At the QSGW level, zinc-blende magnesium selenide (F-43m, #216) (+0.75% biaxial strain in the (111) plane) shows a theoretical smallest valence-to-conduction band gap at the same k-point of 4.891 eV. Experimentally, unstrained MgSe (zinc blende, F-43m) has a band gap of 4.05 eV (300 K).

At the WC level, aluminium antimonide shows a volume of 29.5 Å³ per atom. In the lab, it shows a volume of 28.86 Å³/atom (diffraction).

At the HSE level, strontium magnesium oxide (Sr₂Mg₃O₅) (Immm, #71) shows a m_e* of 0.46 m_0.

According to GGA-PBEsol, intermetallic CoWMo₆ (C2/m, #12) (remark: not the ground state) has a volume of 14.9 Å³ per atom.

According to HSE, γ-CuI (F-43m) (at 1 GPa) has a theoretical smallest valence-to-conduction band gap at the same k-point of 2.781 eV. In experiments on CuI (sphalerite, F-43m) at ambient pressure, the band gap is 3.06 eV (298 K).

At the WC level, L12 FePd₃ shows a magnetic moment per atom of 1.08 μB/atom. As measured, it has a saturation moment per atom of 1 μB (Cu3Au type, approximate value).

At the GGA-PBEsol level, tantalum niobium cobalt germanide (Ta₃NbCo₄Ge₄) (P-43m, #215) shows an isotropic shear modulus μ (Hill approximation) of 109.5 GPa, a VRH Young's modulus of 279.0 GPa, a highest phonon frequency at q = 0 for the cell used in the calculation of 318.2 cm-1, an alloy formation enthalpy from the F-43m parent compounds NbCoGe and TaCoGe of -0.309 meV atom⁻¹, a Voigt-Reuss-Hill Poisson ratio ν_VRH of 0.274 and a polycrystalline longitudinal elastic wave velocity v_l of 5.721 km/s.

According to HSE, barium ruthenium phosphide (BaRuP) (P4/nmm, #129) has a bulk modulus B_0 of 41 GPa.

At the r2SCAN+rVV10 level, Sr2IrH5 (I4mm) (remark: doubtful: it includes the strain energy of another functional's geometry) shows an E_f of -0.71 eV/atom.

At the r²SCAN level, lanthanum yttrium vanadium oxide (LaYV₂O₈) (I-4, #82) (-3% biaxial strain in the (100) plane, other dimensions held) shows a theoretical smallest valence-to-conduction band gap at the same k-point of 3.309 eV.

At the AM05+SOC level, intermetallic Co₂NiAl₃ (P4/mmm, #123) shows a theoretical electronic band gap of 0.00 eV.

According to rev-vdW-DF2, r-boron nitride (R3m, #160) (at 3 GPa) has a theoretical smallest valence-to-conduction band gap at the same k-point of 4.703 eV. In the lab, BN (hexagonal (h-BN), P63/mmc) shows a smallest direct gap of 6.4 eV (film, 300 K, photocurrent spectroscopy).

At the HSE level, Li3SbSe3S (Cm) shows a volume of 24.4 Å³ per atom.

According to mBEEF, intermetallic TiPdAu₂ (Pmmn, #59) (remark: doubtful: it includes the strain energy of another functional's geometry) has an E_f of -0.58 eV/atom.

According to HSE, sodium lithium zirconium oxide (Na₂Li₂ZrO₄) (C2/m, #12) has a theoretical smallest valence-to-conduction band gap at the same k-point of 5.095 eV.

According to HSE, InGa₃PBi₃ (P3m1, #156) has an E_f of -0.02 eV/atom.